DFT results

1. Zr2Sn3Se10 [C2/m], -1.6% uniaxial strain along [010]: LDA density of states N(E) averaged over approximately EF ± 0.4 eV 0.179 states/eV per atom, ΔE vs. the undeformed cell 2.120 meV/atom, uniaxial stress σ (positive in tension) -1.732 GPa
2. Ca2Rh3Pt [R-3m, no. 166], at p = 2.5 GPa: MS2 density of states N(E) averaged over approximately EF ± 0.2 eV 0.702 states/eV per atom
3. InB2NAsP [Pm]: HSE06 calculated lowest direct band-gap energy E_dir 0.948 eV, median of the energy distribution of optical transitions 6.174 eV
4. TaCo2 [Fd-3m]: r2SCAN (remark: doubtful) atomic volume 12.8 Å^3/atom; vs measured: volume 12.59 Å³/atom (diffraction)
5. Ag4ZrTe4 [I-42m]: PET-OMat-S (machine-learned potential) atomic volume 31.0 Å^3/atom
6. Cs4PtO4 [C2/m, no. 12], (001) in-plane biaxial strain of +1.5%: SevenNet-0 (machine-learned potential) ΔE vs. the undeformed cell 1.790 meV/atom, average in-plane stress (tensile positive) 0.716 GPa
7. Zr3Te2Se [C2/m, no. 12]: BEEF-vdW density of states N(E) averaged over approximately EF ± 0.4 eV 0.631 states/eV per atom
8. Pd3TeSSe4 [P3m1, no. 156]: vdW-DF-C09 (remark: doubtful: it includes the strain energy of another functional's geometry) formation enthalpy -0.26 eV/atom
9. Ba2LiO2F [R-3m, no. 166]: TASK hole eff. mass (directional harmonic avg.) 2.226 m₀
10. RuPb2 [P4/mmm]: HSE06 calculated band-gap energy 0.00 eV
11. Mo2V2FeCoGa2 [P-4m2, no. 115]: PET-OMat-S (machine-learned potential) elastic stiffness constant C44 79.00 GPa, Hill-averaged Poisson ratio 0.362, polycrystalline longitudinal elastic wave velocity vl 5.392 km/s, transverse elastic wave velocity in the polycrystal 2.508 km/s, Debye temperature derived from elastic moduli 352.6 K
12. wurtzite ZnO [P63mc, no. 186], +2.25% [11-20]/[1-100] shear strain: HSE06 calculated lowest direct band-gap energy E_dir 2.445 eV, hole eff. mass (directional harmonic avg.) 0.758 m₀, ΔE vs. the undeformed cell 0.880 meV/atom, tangential stress 1.024 GPa; vs measured: unstrained ZnO (wurtzite, P63mc): band gap 3.4 eV (300 K), hole mass 0.59 m_e (single value)
13. Rb4PtAs2 [R-3m, no. 166], at p = 6 GPa: HSE06 atomic volume 32.1 Å^3/atom
14. W2TaSe6 [Cm, no. 8]: r2SCAN+D3(BJ) formation enthalpy -0.71 eV/atom
15. CmS2 [P21/m, no. 11], under uniaxial strain of +0.8% in the [001] direction: PBEsol+D4 magnetic moment 0.00 μB/atom
16. InPS2Se2 [P1, no. 1]: r2SCAN softest optical mode frequency at q = 0 (negative if unstable) 62.47 cm-1, ε∞ (isotropic average) 5.707, polarization-averaged long-wavelength refractive index 2.389
17. KBa2O6Cl [R-3m, no. 166]: PBEsol atomic volume 13.8 Å^3/atom
18. In4NSb3 [I222, no. 23], at p = 8 GPa: PBEsol atomic volume 21.1 Å^3/atom
19. TiNbC [P3m1, no. 156], ordered, space group P3m1, 25% unlike pairs: HSE06 (remark: doubtful: it includes the strain energy of another functional's geometry) formation enthalpy -0.69 eV/atom
20. Nb3TiB2Sn2 [P3m1, no. 156], using the Nb3TiC2Sn2 cell parameters: PET-OMAD-S (machine-learned potential) shear modulus (VRH average) 86.29 GPa, isotropic Young's modulus in the Voigt–Reuss–Hill (VRH) scheme 220.9 GPa, elastic stiffness constant C11 256.6 GPa, elastic stiffness constant C12 114.1 GPa, elastic stiffness constant C13 125.8 GPa, elastic stiffness constant C33 261.3 GPa
21. AuCu4In [Cmmm, no. 65]: HSEsol calculated band-gap energy 0.00 eV
22. SnPtS4 [P-4m2, no. 115], under uniaxial strain of +3% in the [001] direction: PBEsol ΔE vs. the undeformed cell 3.136 meV/atom, uniaxial stress σ (positive in tension) 1.608 GPa
23. pyrochlore Sc2Si2O7: optPBE-vdW (remark: doubtful: it includes the strain energy of another functional's geometry) formation enthalpy -3.29 eV/atom
24. RbZn4As3 [P4/mmm, no. 123], (001) in-plane biaxial strain of +1%: r2SCAN (remark: without LO-TO splitting) top zone-centre optical mode 228 cm-1
25. TiTaO4 [P2/c, no. 13]: PBEsol formation enthalpy -2.95 eV/atom
26. Mo4Rh8Co3Ni [Cm, no. 8], (010) in-plane biaxial strain of +2%: r2SCAN (remark: doubtful) ΔE vs. the undeformed cell 15.62 meV/atom, average in-plane stress (tensile positive) 8.947 GPa
27. CO2 [P42/mnm, no. 136], at p = 1 GPa: HSE06+D3 (remark: doubtful: two programs disagree under rVV10) a 4.187 Å, volume change -9.597 %
28. Cd5Hg3Se6Te2 [R3m, no. 160], under uniaxial strain of -1.5% in the [1-100] direction: PBEsol ΔE vs. the undeformed cell 0.726 meV/atom, uniaxial stress σ (positive in tension) -0.561 GPa
29. KAlO2 [Pbca], +1.6% biaxial strain in the (001) plane: r2SCAN CBM effective mass 0.43 m₀
30. HfRh4In2Si [P4/mmm, no. 123], (001) in-plane biaxial strain of +2%: r2SCAN+SOC atomic volume 15.8 Å^3/atom
31. Fr2TeCl6 [Fm-3m]: r2SCAN energy at which optical absorption first reaches 10 per micrometre 3.186 eV, reflectivity at 589 nm 12.98 %, n at 589 nm 2.127, extinction coefficient at 589 nm 0.000, n at 193 nm 0.186, extinction coefficient at 193 nm 0.428
32. NaLiWO4 [I-4, no. 82]: G0W0+BSE Eb^exc of the direct-exciton ground state 3.699 eV, optical gap (lowest bright exciton) 4.688 eV, real part of the complex refractive index at 589 nm with excitonic effects 1.644